Simulation summary

1. In₃PSb₂ (I4̄m2, tetragonal): PBEsol volume 31.3 Å³ per atom
2. Ru₄GeSi₃ (R3, rhombohedral): PBEsol volume 13.2 Å³ per atom
3. Ni₃Zn₃Sn₂ (Pmm2, orthorhombic): vdW-DF-cx volume 14.6 Å³ per atom
4. HfVO₄ (P2₁, monoclinic): LDA (remark: doubtful) volume 10.7 Å³ per atom
5. TiMoN₂ (P6₃/mmc, hexagonal), +2% isotropic strain within the (0001) plane: LDA volume 9.7 Å³ per atom
6. TaSi₃C₄ (P3m1, trigonal): SevenNet-0 (machine-learned potential) volume 11.3 Å³ per atom
7. α-zirconium, uniaxial strain ∥ [0001]: +1%: PBE volume 23.5 Å³ per atom [experiment: unstrained Zr (P63/mmc): volume 23.28 Å³/atom (diffraction)]
8. Cu₃Mg (P3̄m1, trigonal), under 2 GPa: LDA volume 12.3 Å³ per atom
9. Ba3SnTi2O9 (P4/mmm), at 16 GPa: rigid-ion Morse (force field) volume 12.2 Å³ per atom
10. CuZn2O3 (P3m1): vdW-DF-C09 volume 11.6 Å³ per atom
11. EuCr₄Al₈ (I4/mmm, tetragonal): PBE+U volume 15.9 Å³ per atom
12. NaAsNI (R3m, rhombohedral): r2SCAN volume 19.4 Å³ per atom
13. InGaSe₂Te (R3m, rhombohedral), under 1 GPa: PBE+D3(BJ) volume 23.9 Å³ per atom
14. Er₃Co₈Sn₄ (P6₃mc, hexagonal): PBE volume 16.8 Å³ per atom
15. Mg2ZrTiO6 (I4/m): PBEsol volume 11.3 Å³ per atom
16. Fe₂O₃ (ferric oxide) (R3̄c, rhombohedral), +2% isotropic strain within the (0001) plane: MACE-MPA-0 (machine-learned potential) volume 11.1 Å³ per atom [experiment: unstrained Fe2O3 (C2/c): volume 10.07 Å³/atom (293 K, diffraction)]
17. In₃GaP₄ (P4̄3m, cubic), +2.4% isotropic strain within the (111) plane: SevenNet-l3i5 (machine-learned potential) volume 25.8 Å³ per atom
18. Sr₂TiPbO₆ (P4/mmm, tetragonal): SevenNet-0 (machine-learned potential) volume 14.0 Å³ per atom
19. InAl4Sb5 (R3m), at 3 GPa: r2SCAN volume 29.1 Å³ per atom
20. MnGeO₄ (Cmmm, orthorhombic): SevenNet-l3i5 (machine-learned potential) (remark: not the ground state) volume 9.9 Å³ per atom
21. InCu₇O₄ (C2/m, monoclinic), +0.75% isotropic strain within the (001) plane: MACE-MPA-0 (machine-learned potential) volume 14.5 Å³ per atom
22. nantokite (copper(I) chloride), initial structure: zinc blende: PBEsol+D3(BJ) volume 18.3 Å³ per atom [experiment: volume 19.90 Å³/atom (diffraction)]
23. V6AlSb (Pm-3): SevenNet-l3i5 (machine-learned potential) volume 14.5 Å³ per atom
24. ferroelectric lithium niobate: SevenNet-0+D3(BJ) (machine-learned potential) volume 10.8 Å³ per atom [experiment: volume 10.62 Å³/atom (diffraction)]